Calculated properties

Formula; Space group; Case; lab value; Functional; Remark; Result
Ba6S5; C2/m, No. 12; -; -; GGA-PBEsol; -; bulk elastic modulus 36 GPa
ReO3-type WO3; -; (111) biaxial strain, ε∥ = +3.6%, ε⊥ = 0; unstrained WO3 (phase not stated): band gap = 2.7 eV (indirect, approximate); GGA-PBEsol; -; computed energy gap 0.44 eV
SnCuLu; P6_3/mmc, No. 194; -; -; PET-OMAD-S (machine-learned potential); -; lowest optical phonon frequency at Γ (imaginary shown as negative) -102.6 1/cm
Ni2Ge; P63/mmc; +1% biaxial strain in the (11-20) plane, other dimensions held; -; HSE; -; "average DOS within approximately ±0.2 eV of the Fermi level 0.423 states/eV per atom; energy relative to the unstrained structure 2.808 meV per atom; average of the two in-plane principal stresses (tension taken as positive) 3.842 GPa"
Cu2NiFe; P4mm, No. 99; -; -; GGA-PBEsol; without LO-TO splitting; top zone-centre optical mode 289 1/cm
Ga4Mn; Im-3m, No. 229; (111) biaxial strain, ε = -1%; unstrained Ga4Mn (cubic PtHg4 type, Im-3m): ordered moment = 0.8 μB (for Mn, 1.5 K, neutron powder diffraction); r²SCAN; -; "average DOS within approximately ±0.4 eV of the Fermi level 0.242 states/eV per atom; ω_max(Γ) of the simulation cell 354.6 1/cm; max. atomic spin moment ms 1.899 μB; energy relative to the unstrained structure 2.307 meV per atom; average of the two in-plane principal stresses (tension taken as positive) -2.162 GPa"
PbCdF6; R-3, No. 148; -; -; DD-RSH-CAM; -; computed energy gap 7.53 eV
Hg6S3Se2Te; P3m1, No. 156; -; -; r2SCAN+rVV10; -; cell volume per atom 28.2 Å³/atom